Simulation summary

BaAu2Al2 intermetallic in P4/nmm, external pressure of 0.5 GPa / MS2 / volume: 22.3 Å³ per atom
Mo5Cu in C2/m / HSE / density of states within about 0.2 eV of the Fermi level: 0.546 states/eV per atom
CrCoPd6 intermetallic in P4/mmm / PET-OMat-S (machine-learned potential) (remark: not the ground state) / formation energy: -0.01 eV per atom
silver aluminium telluride in Amm2 / GGA-PBEsol / volume: 30.3 Å³ per atom; vs experiment: AgAlTe2 (I-42d): volume = 29.31 Å³/atom (diffraction)
VCrPt6 intermetallic in P4/mmm, ε_biax = +1.5% in the (001) plane / MACE-MPA-0 (machine-learned potential) / volume: 15.3 Å³ per atom
NpRu2Ge2 (neptunium ruthenium germanide) in I4/mmm / HSE / density of states within about 0.2 eV of the Fermi level: 0.355 states/eV per atom / spin polarisation near the Fermi level: 14.05 % / largest spin moment on one atom: 3.768 μB
RuPt intermetallic in Pmma, at the lattice parameters of FePt / r²SCAN / density of states within about 0.4 eV of the Fermi level: 1.367 states/eV per atom
Cr2Hf2C3 (chromium hafnium carbide) in C2/m / PET-OMat-S (machine-learned potential) / bulk modulus: 227 GPa
V2Bi5O12 (vanadium bismuth oxide) in C2/m, spin-polarized, FM / HSE12s / largest spin moment on one atom: 0.618 μB
YSc2GaN4 in Pmmm / GGA-PBEsol (remark: without LO-TO splitting) / highest zone-center phonon: 608 cm⁻¹
Sr2IrRhZn4 intermetallic in Amm2 / r2SCAN+D3(BJ)-ATM+SOC (remark: doubtful: it includes the strain energy of another functional's geometry) / formation energy: -0.36 eV per atom
WIr2Co intermetallic in I4/mmm / r²SCAN / density: 18.76 g/cm³ / mean distance to the nearest neighbour: 2.685 Å / lattice constant a: 3.854 Å / lattice constant c: 7.477 Å / shortest distance from W to another atom: 2.685 Å